DFT results

According to DFT-HSE06, trigonal NaRhTe2 [P-3m1] has a calculated E_g of 0.73 eV.
According to CAM-B3LYP, monoclinic InAl4As2Sb3 [Cm] (+2% strain along the [010] axis, no transverse cell relaxation) has a calculated E_g^dir of 4.263 eV.
At the r2SCAN+SOC level, orthorhombic CrIr [Pmma] shows a volume per atom of 12.8 Å³/atom.
According to MACE-MPA-0 (machine-learned potential), monoclinic Al5N3As2 [Cm] (remark: doubtful: it relaxed to a cell whose proportions differ from the given one's by over 8%) has an elastic Debye temperature θ_D of 528.0 K.
At the PBEsol+DMFT level, orthorhombic ZrWCoSi2 [F222] shows a largest local d moment surviving at long times in the paramagnet of 0.615 μB, a maximum short-time (τ = 0) d-shell moment of 1.521 μB and a quasiparticle mass enhancement factor m*/m_b of 1.523.
At the WC level, KNa2As [Fm-3m] shows an electron band mass of 0.07 m0.
At the DFT-r2SCAN level, orthorhombic BaMg2O3 [Immm] (remark: without LO-TO splitting) shows a highest Γ-point phonon frequency of 532 cm^-1.
According to DFT-PBEsol, hexagonal MoNiGa [P-62m] has a near-Fermi-level density of states (DOS, window half-width ≈ 0.2 eV) of 1.183 states/eV per atom, a Voigt–Reuss–Hill shear modulus of 56.41 GPa, a modulus of elasticity (Hill average) of 155.5 GPa, an elastic stiffness coefficient c11 of 281.2 GPa, an elastic stiffness coefficient c12 of 184.5 GPa and an elastic stiffness coefficient c13 of 178.6 GPa.
According to r2SCAN+D3(BJ), YTeI [Pmmn] has a calculated E_g^dir of 1.740 eV.
At the r2SCAN+D3(BJ) level, Ca2V2O7 [P-1] (+3% uniaxial strain along [010], other dimensions held) shows an orientationally averaged electronic relative permittivity ε_r,∞ of 3.717 and a n_∞ (orientational average) of 1.928.
According to HSEsol, cubic MgZrIrAl [F-43m] (fixed MgZrIrIn cell) has a calculated E_g of 1.18 eV.
At the r2SCAN+D3(BJ)-ATM level, monoclinic Hg3In3As2PSe3 [Cm] shows a volume per atom of 28.1 Å³/atom.
At the HSE12s level, monoclinic Ba3IrO6 [C2/m] (remark: not the ground state) shows a magnetic moment of 0.30 μB per atom.
According to DFT-HSE06, rhombohedral ZnAlSbS [R3m] (fixed ZnAlAsS cell) has a calculated E_g of 0.56 eV.
At the DFT-PBEsol level, trigonal Y2Tl2SSe3 [P3m1] shows an elastic Debye temperature θ_D of 214.8 K.
According to DFT-r2SCAN, monoclinic VSnPtSe6 [Cm] (remark: doubtful: it includes the strain energy of another functional's geometry) has a formation energy of -0.52 eV atom⁻¹.
According to DD-r2SCANH, rhombohedral Mg3In2O6 [R3m] has a calculated E_g of 4.23 eV.
When YNbO4 (C2/c) is measured, the volume is 12.22 Å³/atom (diffraction). According to DFT-PBEsol, T-YNbO4 has a volume per atom of 12.1 Å³/atom.
At the DFT-PBEsol level, tetragonal Al2SiTe [I-42d] (sheared by +2.25% between the [001] and [100] axes) shows a lowest zone-center optical phonon frequency (negative if imaginary) of 69.24 cm^-1.
At the DFT-r2SCAN level, tetragonal Ag2LaInSi [I4mm] shows a theoretical density of 7.468 g cm⁻³, an average nearest-neighbor distance ⟨d_NN⟩ of 2.751 Å, an a-axis lattice constant of 4.417 Å, a length of lattice vector c of 11.34 Å and an avg. NN distance at the Ag site (8 neighbors) of 2.907 Å.
At the r2SCAN+D3(BJ)-ATM level, tetragonal Mg3TiRh4 [P4/mmm] shows a near-Fermi-level density of states (DOS, window half-width ≈ 0.2 eV) of 0.362 states/eV per atom.
According to r2SCAN+SOC, trigonal ZrV2S3Se3 [P3m1] has a near-Fermi-level density of states (DOS, window half-width ≈ 0.2 eV) of 0.370 states/eV per atom, a max. atomic spin moment m_s of 1.358 μB and a largest magnitude of the atomic orbital moment μ_L of 0.023 μB.
According to PET-OMat-S (machine-learned potential), Y4C2SbP [P-6m2] has a formation energy of -0.75 eV atom⁻¹.
According to MS0, cubic Au7Zn [Fm-3m] has a volume per atom of 16.5 Å³/atom.